Calculated properties

## YAlO3 (yttrium monoaluminate) [R32]
PBE results
mean electronic relative permittivity: 3.928
long-wavelength refractive index (mean over directions): 1.982
birefringence (extraordinary less ordinary index): -0.079
expt.: YAlO3 (Pnma): size of the birefringence 0.017 (single crystal, at 589 nm); YAlO3 (orthorhombic distorted perovskite (Pbnm), Pnma): electronic permittivity 3.625 (single crystal, along b, 300 K, spectroscopic ellipsometry); YAlO3 (orthorhombic, Pnma): refractive index 1.938 (single crystal, at 589 nm, birefringent)

## ZnGeN2 (zinc germanium dinitride) [R-3m]
PBEsol results
remark: doubtful
mean electronic relative permittivity: 8.645
long-wavelength refractive index (mean over directions): 2.940
expt.: ZnGeN2 (alloy, P63mc): refractive index 2.35 (film, at 632.8 nm, rutile prism coupling)

## ScAl3N4 [P-43m]
PBEsol results
mean electronic relative permittivity: 5.379

## Mg2Hg2Se3S [Fmm2]
PBEsol results
remark: doubtful
mean electronic relative permittivity: 7.915
long-wavelength refractive index (mean over directions): 2.813

## ScGaAl2N4 [Pm]
r2SCAN results
mean electronic relative permittivity: 5.113
long-wavelength refractive index (mean over directions): 2.261

## SrMgO4 [P21/c]
PBEsol results
mean electronic relative permittivity: 3.390
long-wavelength refractive index (mean over directions): 1.841

## AlAs (aluminium arsenide)
PBEsol results
mean electronic relative permittivity: 9.565
expt.: electronic permittivity 8.16 (zincblende)

## ScAlB2N4 [Pm]
r2SCAN results
mean electronic relative permittivity: 5.627
long-wavelength refractive index (mean over directions): 2.372

## NaSbO2 (sodium metaantimonite) [C2/c]
PBE results
mean electronic relative permittivity: 4.339
long-wavelength refractive index (mean over directions): 2.083

## HfZr3O8 [I-42m]
PBE results
mean electronic relative permittivity: 5.371
long-wavelength refractive index (mean over directions): 2.317
birefringence (extraordinary less ordinary index): -0.148

## Sr3CaSe4 [Pm-3m]
PBEsol results
mean electronic relative permittivity: 5.528
long-wavelength refractive index (mean over directions): 2.351
birefringence (extraordinary less ordinary index): 0.000

## Ba3SrF8 [Pm-3m]
PBEsol results
mean electronic relative permittivity: 2.389
long-wavelength refractive index (mean over directions): 1.546
birefringence (extraordinary less ordinary index): 0.000

## anti-K2NiF4-type Sr4Sb2O
PBE results
remark: doubtful
mean electronic relative permittivity: 9.380
long-wavelength refractive index (mean over directions): 3.063

## NaCl-type sodium hydride
PBE+D3(BJ) results
mean electronic relative permittivity: 3.124

## SnGeSi2O8 [P1]
PBEsol results
mean electronic relative permittivity: 2.729
long-wavelength refractive index (mean over directions): 1.652

## γ-Si3N4 [Fd-3m]
PBE results
mean electronic relative permittivity: 5.294
expt.: Si3N4 (amorphous): electronic permittivity 4.2

## AlSb (aluminium antimonide)
PBE results
remark: doubtful
mean electronic relative permittivity: 12.16
expt.: electronic permittivity 10.24

## Sc4InN5 [R-3m]
PBEsol results
mean electronic relative permittivity: 10.79
long-wavelength refractive index (mean over directions): 3.285

## Al2SbAs [Pmn21]
PBEsol results
remark: doubtful
mean electronic relative permittivity: 11.09

## RbO3I [R3m]
r2SCAN results
mean electronic relative permittivity: 3.316
long-wavelength refractive index (mean over directions): 1.821
birefringence (extraordinary less ordinary index): -0.133

## CaMg3F8 [Pm-3m]
PBEsol results
mean electronic relative permittivity: 2.225
long-wavelength refractive index (mean over directions): 1.492
birefringence (extraordinary less ordinary index): 0.000

## KNaSb2O6 [R3]
PBEsol results
mean electronic relative permittivity: 3.243
long-wavelength refractive index (mean over directions): 1.801
birefringence (extraordinary less ordinary index): -0.210

## Na4BrCl3 [Pm-3m]
PBE results
mean electronic relative permittivity: 2.604
long-wavelength refractive index (mean over directions): 1.614
birefringence (extraordinary less ordinary index): 0.000

## Mg3ZnF8 [Immm]
r2SCAN results
mean electronic relative permittivity: 2.057
long-wavelength refractive index (mean over directions): 1.434